DFT results

Task: estimate the HSE06 hybrid DFT result for trigonal magnesium niobium oxide Mg₃Nb₆O₁₁ (space group P3̄m1, No. 164) (ε_biax = +1.5% in the (101̄0) plane).
Answer: atomic volume 12 Å³ per atom
In the lab, unstrained Mg3Nb6O11 (P-3m1) shows a volume of 11.80 Å³/atom (diffraction).

Task: estimate the GGA-PBEsol result for hexagonal francium zinc cadmium arsenide Fr₂ZnCdAs₂ (space group P6̄m2, No. 187) (ε_biax = +1% in the (0001) plane).
Answer: E_strained − E_unstrained 1.830 meV atom⁻¹ and average of the two in-plane principal stresses (tension taken as positive) 0.897 GPa

Q: What does PET-OMat-S (machine-learned potential) give for GdNiP2 (space group P4/nmm)?
A: The min. optical phonon freq. at Γ (imag. as negative) is -169.2 cm-1.

Q: What does HSE06+D3 give for monoclinic C₂H₄N₂S₂ (space group P2₁/c, No. 14)?
A: The atomic volume is 13 Å³ per atom.

Q: What does r2SCAN meta-GGA give for trigonal Pb₃P₂Se₆ (space group P3̄, No. 147) (uniaxial [11̄00] strain of +2%)?
A: The average electron effective mass is 0.40 m_e.

Q: What does GGA-PBEsol give for tetragonal barium technetium selenide Ba₂TcSe₄ (space group I4/mmm, No. 139)?
A: The electronic DOS in a window of about ±0.2 eV centered on the Fermi energy is 0.641 states/eV per atom.

Q: What does LDA+U give for tetragonal lead cadmium fluoride PbCdF₄ (space group P4/mmm, No. 123)?
A: The directionally averaged hole effective mass (harmonic mean) is 2.225 m_e.

Q: What does GGA-PBEsol give for monoclinic PbGe₇SeTe₇ (space group Cm, No. 8)?
A: The formation energy from the elements is -0.1 eV per atom.

Task: estimate the HSE06 hybrid DFT result for tetragonal intermetallic Co₈Cu (space group I4/mmm, No. 139) (remark: doubtful: it relaxed to a cell whose proportions differ from the given one's by over 8%).
Answer: formation energy from the elements -0.1 eV per atom

Task: estimate the r2SCAN-L result for trigonal intermetallic Ir₂Co₇Ni (space group P3m1, No. 156) (at 5 GPa).
Answer: total magnetic moment per atom 1.3 μB/atom

Task: estimate the HSE12 result for orthorhombic Zr₃CP (space group Cmcm, No. 63).
Answer: computed bandgap 0.0 eV

Task: estimate the DFT-LDA result for cubic CsRbLaRuO₆ (space group F4̄3m, No. 216).
Answer: electronic DOS in a window of about ±0.2 eV centered on the Fermi energy 0.542 states/eV per atom

Q: What does MACE-MPA-0 (machine-learned potential) give for rhombohedral hafnium aluminum sulfide HfAlS₂ (space group R3̄m, No. 166) (keeping the HfInS₂ lattice)?
A: The elastic constant C11 is 71.01 GPa, the elastic constant C12 is 18.40 GPa, the elastic constant C13 is -19.73 GPa and the elastic constant C33 is -35.41 GPa.

Q: What does GGA-PBEsol give for monoclinic intermetallic Lu₃Ru₂Zn₄ (space group C2/m, No. 12) (keeping the La₃Ru₂Zn₄ lattice)?
A: The electronic DOS in a window of about ±0.2 eV centered on the Fermi energy is 0.558 states/eV per atom, the G_Hill is 18.02 GPa, the Hill Young's modulus EH is 45.11 GPa, the Voigt-Reuss-Hill Poisson ratio ν_VRH is 0.252, the polycrystalline longitudinal elastic wave velocity vl is 2.508 km s⁻¹ and the S-wave velocity of the polycrystalline material is 1.444 km s⁻¹.

Task: estimate the HSE06 hybrid DFT result for rhombohedral rubidium silver arsenide Rb₅AgAs₂ (space group R3̄m, No. 166).
Answer: formation energy from the elements -0.4 eV per atom

Task: estimate the rVV10 result for C11H8BrN3O (space group P-1) (at 4 GPa).
Answer: computed bandgap 1.8 eV